{"formula": "KNa₂MgH₅ (potassium sodium magnesium hydride)", "sg": "Immm", "xc": "HSE06", "theoretical band gap [eV]": 3.92}
{"formula": "Ta-Ru-Co-Pt compound TaRuCoPt", "sg": "P2/m", "xc": "HSE06", "density of states within about 0.4 eV of the Fermi level [states/eV per atom]": 0.303}
{"formula": "L12 TiPd₃", "experiment": "volume 13.94 Å³/atom (diffraction)", "xc": "PBEsol", "volume [Å³ per atom]": 14.5}
{"formula": "Na₂Mg₂PAs", "sg": "P4mm", "xc": "PBEsol", "mean electron effective mass [electron masses]": 0.15}
{"formula": "Al₂Ga₂SbAs₃", "sg": "Pmm2", "case": "(001) plane strained biaxially by -0.75%", "xc": "HSE06", "lowest optical phonon at the zone centre (negative if imaginary) [cm⁻¹]": 59.53}
{"formula": "rock-salt ScS", "sg": "Fm-3m", "case": "-0.75% uniaxial strain along [001]", "xc": "SOGGA", "remark": "without LO-TO splitting", "highest zone-center phonon frequency [cm⁻¹]": 350}
{"formula": "Ti₂CN₄", "sg": "P-3m1", "case": "fixed Hf₂CN₄ cell", "xc": "QSGW", "theoretical band gap [eV]": 2.18}
{"formula": "ordered Ga₀.₇₅Al₀.₂₅N", "sg": "R3m", "case": "-0.8% [11-20] uniaxial strain", "xc": "GFN1-xTB (tight binding)", "lowest optical phonon at the zone centre (negative if imaginary) [cm⁻¹]": 74.42}
{"formula": "Sc-Rh-Pt-Zn compound ScRhPtZn", "sg": "F-43m", "xc": "HSE06", "density of states within about 0.2 eV of the Fermi level [states/eV per atom]": 0.332, "mean Fermi velocity [10⁵ m/s]": 4.545}
{"formula": "Ga₅AlAs₆ (gallium aluminum arsenide)", "sg": "P3m1", "xc": "DD-r2SCANH", "theoretical band gap [eV]": 1.51}
{"formula": "Na₃Tl₂InO₆ (sodium thallium indium oxide)", "sg": "C2/m", "xc": "PBEsol", "bulk modulus [GPa]": 88}
{"formula": "ScGaAl₂N₄ (scandium gallium aluminum nitride)", "sg": "P3m1", "case": "-1% [0001] uniaxial strain", "xc": "mBEEF", "volume [Å³ per atom]": 11.5}
{"formula": "WGeSi", "sg": "Fdd2", "xc": "PBEsol", "lowest optical phonon at the zone centre (negative if imaginary) [cm⁻¹]": 127.7}
{"formula": "Y-Pt-Cu compound YPt₂Cu", "sg": "P4/mmm", "xc": "r2SCAN", "resistivity times mean free path, ρλ (in the basal plane) [10⁻¹⁶ Ω m²]": 30.27, "resistivity times mean free path, ρλ (along c) [10⁻¹⁶ Ω m²]": 23.73}
{"formula": "Mg2Rh", "sg": "C2/c", "xc": "WC", "density of states within about 0.2 eV of the Fermi level [states/eV per atom]": 0.446}
{"formula": "RhBr₃ (rhodium bromide)", "sg": "C2/m", "case": "at 4 GPa", "xc": "r2SCAN+D3(BJ)", "lowest optical phonon at the zone centre (negative if imaginary) [cm⁻¹]": 80.88}
{"formula": "BaIrNiAs₂ (barium iridium nickel arsenide)", "sg": "I-4m2", "xc": "r2SCAN", "lattice constant a [Å]": 4.053, "lattice constant c [Å]": 12.74, "density [g/cm³]": 8.538, "mean distance to the nearest neighbour [Å]": 2.614}
{"formula": "Ca₂Al₂Se₅ (calcium aluminum selenide)", "sg": "Ima2", "xc": "LDA", "remark": "doubtful", "hole mass (harmonic mean over directions) [m_e]": 0.516}
{"formula": "GaBAs2", "sg": "P-4m2", "case": "at 3 GPa", "xc": "PBEsol", "lowest optical phonon at the zone centre (negative if imaginary) [cm⁻¹]": 104.3, "mean lattice thermal conductivity at 300 K [W/(m K)]": 57.19, "lattice thermal conductivity across the c axis at 300 K [W/(m K)]": 61.42, "mean lattice thermal conductivity at 300 K with a single isotope of each element [W/(m K)]": 60.04}
{"formula": "Hf3Se2", "sg": "I4/mmm", "case": "on the lattice of Hf3Te2", "xc": "r2SCAN+D3(BJ)", "mean distance to the nearest neighbour [Å]": 2.797, "mean distance from the Se site to its 5 nearest neighbours [Å]": 2.801}
{"formula": "CdIn₂SnAs₄ (cadmium indium tin arsenide)", "sg": "I-42m", "xc": "HSE06", "formation energy [eV per atom]": -0.29}
{"formula": "ZrHf₂TaN₄ (zirconium hafnium tantalum nitride)", "sg": "P2/m", "xc": "r2SCAN", "density of states within about 0.2 eV of the Fermi level [states/eV per atom]": 0.343}
{"formula": "O1-NiO2", "sg": "P-3m1", "xc": "LDA", "lowest optical phonon at the zone centre (negative if imaginary) [cm⁻¹]": 514.0}
{"formula": "BaPtZnGe₂ (barium platinum zinc germanide)", "sg": "I-4m2", "xc": "r2SCAN", "formation energy [eV per atom]": -0.59}